First-principles data

NiCu8 (I4/mmm) | MEAM (force field) | C44 86.41 GPa | Poisson's ratio (Voigt–Reuss–Hill average) 0.332 | polycrystalline P-wave velocity 4.974 km s⁻¹ | isotropic aggregate V_S 2.493 km s⁻¹ | elastic Debye temperature θ_D 366.7 K
SrRhNiSb2 (P4/nmm) | MACE-MPA-0 (machine-learned potential) | C44 33.89 GPa | Poisson's ratio (Voigt–Reuss–Hill average) 0.322 | polycrystalline P-wave velocity 3.946 km s⁻¹ | isotropic aggregate V_S 2.021 km s⁻¹ | elastic Debye temperature θ_D 241.6 K
chalcopyrite zinc tin antimonide | PET-MAD-S 1.6 (machine-learned potential) | C44 32.13 GPa | Poisson's ratio (Voigt–Reuss–Hill average) 0.270 | polycrystalline P-wave velocity 3.688 km s⁻¹ | isotropic aggregate V_S 2.071 km s⁻¹ | elastic Debye temperature θ_D 217.4 K [measured: longitudinal speed of sound = 4.028 km/s (polycrystal, 295 K, ultrasonic pulse echo), transverse speed of sound = 2.302 km/s (polycrystal, 295 K, ultrasonic pulse echo), Debye temperature = 243 K (polycrystal, from elastic constants, from pulse-echo speeds of sound extrapolated to zero porosity)]
Hf6VSb2 (P-62m) | MACE-MPA-0 (machine-learned potential) | C44 70.60 GPa | maximum zone-centre vibrational frequency of the computational cell 166.4 cm-1 | Poisson's ratio (Voigt–Reuss–Hill average) 0.310 | polycrystalline P-wave velocity 3.704 km s⁻¹ | isotropic aggregate V_S 1.945 km s⁻¹ | elastic Debye temperature θ_D 234.2 K